## inverse spinel MgGa2O4 in #74
PBE0 results
calculated largest eigenvalue gap in the neighborhood of the Fermi level: 5.248 eV
calculated energy separation between the highest filled and lowest empty states: 5.248 eV

## SnBiSbTe4 in #160, Zr_Bi, 1/4 substitution
rev-vdW-DF2 results
calculated largest eigenvalue gap in the neighborhood of the Fermi level: 0.558 eV
calculated energy separation between the highest filled and lowest empty states: 0.000 eV

## GaAl2N3 in #156
HSE06@PBE results
calculated largest eigenvalue gap in the neighborhood of the Fermi level: 4.504 eV
calculated energy separation between the highest filled and lowest empty states: 4.504 eV
lab value: GaAl2N3 (alloy, P63mc): band gap = 4.87 eV (film, optical transmittance and reflectance)

## SrPbHfTiO6 in #82, Ni_Ti, 1/4 substitution
GGA-PBE results
calculated largest eigenvalue gap in the neighborhood of the Fermi level: 1.163 eV
calculated energy separation between the highest filled and lowest empty states: 0.511 eV

## Sb2Se3 in #62, Ti_Sb (6-fold site), 12.5% Ti doping
B3LYP results
remark: doubtful
calculated largest eigenvalue gap in the neighborhood of the Fermi level: 0.802 eV
lab value: undoped Sb2Se3 (Pnma): band gap = 1.2 eV (300 K)

## ordered W0.5Mo0.5Te2 in #187
rev-vdW-DF2 results
calculated largest eigenvalue gap in the neighborhood of the Fermi level: 0.750 eV
calculated energy separation between the highest filled and lowest empty states: 0.750 eV

## In2BrI in Amm2
SCAN results
calculated largest eigenvalue gap in the neighborhood of the Fermi level: 1.629 eV
calculated energy separation between the highest filled and lowest empty states: 1.629 eV

## Ge3N4 in #220
HSE06@PBE results
calculated largest eigenvalue gap in the neighborhood of the Fermi level: 3.364 eV
calculated energy separation between the highest filled and lowest empty states: 3.364 eV

## thortveitite (Sc2Si2O7) in #12, Vac_Sc⁰, cell size N_atoms = 33
r2SCAN+rVV10 results
calculated largest eigenvalue gap in the neighborhood of the Fermi level: 4.647 eV
calculated energy separation between the highest filled and lowest empty states: 0.277 eV

## CdAs2 in #98
SCAN results
calculated largest eigenvalue gap in the neighborhood of the Fermi level: 0.485 eV
calculated energy separation between the highest filled and lowest empty states: 0.485 eV
lab value: band gap = 1.0 eV (tetragonal)

## ScAlN2 in C2/m, C substituting for N (next to 3 Al and 3 Sc), 1 in 24
GGA-PBE results
calculated largest eigenvalue gap in the neighborhood of the Fermi level: 0.610 eV
calculated energy separation between the highest filled and lowest empty states: 0.000 eV

## ordered GaSe0.75S0.25 in #156, Te_Se (site 2 of 3), 1/12 substitution
LDA results
calculated largest eigenvalue gap in the neighborhood of the Fermi level: 0.679 eV
calculated energy separation between the highest filled and lowest empty states: 0.679 eV

## LaCu2InO4 in P-1, Hg substituting for In, 1 in 4
PW91 results
calculated largest eigenvalue gap in the neighborhood of the Fermi level: 1.346 eV
calculated energy separation between the highest filled and lowest empty states: 0.000 eV

## KS in #189, Vac_S⁰ (site 1 of 2), cell size N_atoms = 36
HSE06@PBE results
calculated largest eigenvalue gap in the neighborhood of the Fermi level: 2.624 eV
calculated energy separation between the highest filled and lowest empty states: 2.624 eV

## C3Si in #115, C_Si⁰, 32-atom supercell at +1% (001) epitaxial strain
HSE06 results
calculated largest eigenvalue gap in the neighborhood of the Fermi level: 2.603 eV
calculated energy separation between the highest filled and lowest empty states: 2.603 eV

## CdGa2O4 spinel, Pb_Ga, 1/8 substitution
LDA results
calculated largest eigenvalue gap in the neighborhood of the Fermi level: 0.611 eV
calculated energy separation between the highest filled and lowest empty states: 0.000 eV
lab value: undoped CdGa2O4 (Fd-3m): band gap = 3.5 eV (powder, diffuse reflectance)